Calculated properties

[DFT-r2SCAN] Rb4KBaMg8Ga8(NO)F48·2H2O (P1): average volume per atom = 13.8 Å³ per atom
[r²SCAN+rVV10] HgInBiTe (Cmmm): average volume per atom = 38.7 Å³ per atom
[DFT-r2SCAN] Mn2TaO6 (P42nm): average volume per atom = 10.4 Å³ per atom
[DFT-r2SCAN] Ca2CuSnGeAs (R3m): average volume per atom = 23.2 Å³ per atom
[DFT-r2SCAN] La3O4 (C2/m): average volume per atom = 18.2 Å³ per atom
[r²SCAN+U] MnCrO3 (P-1): average volume per atom = 10.0 Å³ per atom
[DFT-r2SCAN] MnGa2Si3 (P2): average volume per atom = 15.5 Å³ per atom
[r²SCAN+rVV10] Pt2Te3 (P-3m1): average volume per atom = 28.3 Å³ per atom; vs experiment: Pt2Te3 (R-3m): volume 23.54 Å³/atom (diffraction)
[DFT-r2SCAN] Sm4EuNi3C (Cmcm): average volume per atom = 22.2 Å³ per atom
[DFT-r2SCAN] antiperovskite Co3CuN: average volume per atom = 10.3 Å³ per atom
[DFT-HSE06] B-phase vanadium(IV) oxide: average volume per atom = 11.3 Å³ per atom; vs experiment: volume 11.42 Å³/atom (diffraction)
[DFT-r2SCAN] NbCrCo2 (Cmcm), no spin: average volume per atom = 12.3 Å³ per atom
[r²SCAN+rVV10] tungsten diarsenide (Cmc21), spin-restricted: average volume per atom = 16.9 Å³ per atom
[DFT-r2SCAN] Eu3Hf3Sb4 (P-31m): average volume per atom = 29.0 Å³ per atom
[DFT-r2SCAN] K5AgS2 (I4/mcm): average volume per atom = 36.3 Å³ per atom
[r²SCAN+rVV10] AgAuF5 (C2): average volume per atom = 14.1 Å³ per atom
[r²SCAN+rVV10] NiS2 (Pnnm): average volume per atom = 15.4 Å³ per atom; vs experiment: NiS2 (Pa-3): volume 15.32 Å³/atom (295 K, diffraction)
[DFT-r2SCAN] Sc4Si3 (P21/c): average volume per atom = 19.1 Å³ per atom
[r²SCAN+rVV10] LiInPo2 (P-4m2): average volume per atom = 35.2 Å³ per atom
[DFT-r2SCAN] indium oxide fluoride (Fddd): average volume per atom = 12.6 Å³ per atom; vs experiment: volume 12.48 Å³/atom (diffraction)
[DFT-r2SCAN] Cr2SnGe (I4/mmm): average volume per atom = 17.8 Å³ per atom
[DFT-r2SCAN] ZnInHfN3 (R-3m): average volume per atom = 14.4 Å³ per atom
[DFT-r2SCAN] Fe2Zn2C (P-3m1): average volume per atom = 11.2 Å³ per atom
[r²SCAN+rVV10] Sc4As3 (P4/nmm): average volume per atom = 20.2 Å³ per atom
[r²SCAN+rVV10] Ti2SeS2 (P-1): average volume per atom = 18.1 Å³ per atom
[DFT-r2SCAN] TbCr3Te3 (P-3m1): average volume per atom = 25.0 Å³ per atom
[HSE06+D3] BiNiO2F (Cm): average volume per atom = 12.8 Å³ per atom
[DFT-r2SCAN] monoclinic silver orthovanadate: average volume per atom = 14.4 Å³ per atom; vs experiment: volume 14.58 Å³/atom (100 K, diffraction)
[r²SCAN+rVV10] KNaSe2 (P-421m): average volume per atom = 33.4 Å³ per atom
[r²SCAN+rVV10] CoGa2Se3 (Pm): average volume per atom = 22.4 Å³ per atom
[DFT-r2SCAN] MnFeGa2 (R-3m): average volume per atom = 13.8 Å³ per atom
[DFT-r2SCAN] CaBe5P4 (R3m): average volume per atom = 14.7 Å³ per atom